Within DFT-HSE06, ErTlSeTe (R3m) is found to have a highest spin moment of any atom of 2.639 μ_B.

Within mBJ, KRb3Ni2O4 (Amm2, orthorhombic) is found to have a highest spin moment of any atom of 1.466 μ_B.

Within DFT-PBEsol, a 2D form of VCrBr6 is found to have a highest spin moment of any atom of 2.875 μ_B.

MnSbS2Br (C2/m, monoclinic) was studied in DFT-PBEsol, where its highest spin moment of any atom equals 4.313 μ_B.

Within DFT-r2SCAN, a (010) slab of NiNbO4 (P2/c, monoclinic) (d_slab = 10.9 Å) is found to have a highest spin moment of any atom of 1.575 μ_B.

Within PBE+U, a (010) slab of Na2MnCl4 (Pbam, orthorhombic) (d_slab = 6.0 Å) is found to have a highest spin moment of any atom of 4.636 μ_B.

W replacing Ta (WTa) in Al2TaNbO8 (Pnc2, orthorhombic) (substitution level 1/4) was studied in r2SCAN+D3(BJ) (remark: doubtful: differences from other cells or methods may come from unequal k-meshes, smearings or other settings), where its highest spin moment of any atom equals 0.396 μ_B.

MnPSe3 (C2/m) was studied in r2SCAN+rVV10 (remark: not the ground state), where its highest spin moment of any atom equals 4.428 μ_B. In the lab, MnPSe3 (R-3) shows an ordered moment of 4.74 μB (for Mn, 4.2 K, neutron powder diffraction).

Within PBE+D3(BJ), copper(II) selenate (Cmcm, orthorhombic) is found to have a highest spin moment of any atom of 0.651 μ_B. In the lab, CuSeO4 (Pnma) shows an ordered moment of 0.9 μB (for Cu, give or take 0.1, at 7.2 K, by neutron diffraction, on a powder).

O replacing P (OP) (site 1 of 3) in GaAl5P3As3 (P3m1, trigonal) (substitution level 1/9) was studied in DFT-r2SCAN, where its highest spin moment of any atom equals 0.142 μ_B.

Sb replacing Si (SbSi) (site 2 of 2) in GeSi2N4 (Cc, monoclinic) (substitution level 1/8) was studied in DFT-PBE, where its highest spin moment of any atom equals 0.300 μ_B.

Within DFT-PBEsol, iron orthoniobate (Cmmm, orthorhombic) is found to have a highest spin moment of any atom of 3.865 μ_B.

A (10-10) slab of cobalt(III) fluoride (R-3c, rhombohedral) (d_slab = 5.9 Å) was studied in DFT-PBE (remark: not the ground state), where its highest spin moment of any atom equals 2.850 μ_B.

Within DFT-PBEsol, Al replacing Si (AlSi) in silicon dioxide (P6322, hexagonal) (substitution level 1/12) (remark: doubtful: the cell's symmetry or starting geometry may have kept it from a lower structure) is found to have a highest spin moment of any atom of 0.144 μ_B.

Within PBE0, MgCoO2 (Pmn21, orthorhombic) (remark: not the ground state) is found to have a highest spin moment of any atom of 2.518 μ_B.

Within DFT (LDA), a 2D form of MnP2GeSe6 (C2, monoclinic) (2 layers thick) is found to have a highest spin moment of any atom of 4.239 μ_B.

Within DFT (LDA), a neutral Mo monovacancy (VMo) (site 1 of 4) in MoSSe (P3m1, trigonal) (supercell size: 36 atoms) is found to have a highest spin moment of any atom of 0.000 μ_B.

A 2D form of GeCrTe3 was studied in DFT-HSE06, where its highest spin moment of any atom equals 3.372 μ_B.

Within DFT-PBE, Hg replacing Ga (HgGa) in Cu2InGaO4 (P-3m1, trigonal) (substitution level 1/4) is found to have a highest spin moment of any atom of 0.087 μ_B.

Within DFT-HSE06, a neutral W monovacancy (VW) (next to 6 S) in WSSe (P-6m2, hexagonal) (supercell size: 24 atoms) is found to have a highest spin moment of any atom of 0.000 μ_B.

sodium chromite (C2/m, monoclinic) was studied in DFT-PBE, where its highest spin moment of any atom equals 2.932 μ_B.

Within DFT (LDA), a 2D form of pyrochroite H2MnO2 (P-3m1, trigonal) (3 layers thick) (remark: not the ground state) is found to have a highest spin moment of any atom of 4.368 μ_B.

Within DFT-PBE, N substituting for O (site 6 of 8) in MgZnO2 (Pm) (12.5% N) (remark: doubtful) is found to have a highest spin moment of any atom of 0.535 μ_B.

ZrCrN2 (P-6m2, hexagonal) was studied in DFT-HSE06, where its highest spin moment of any atom equals 2.732 μ_B.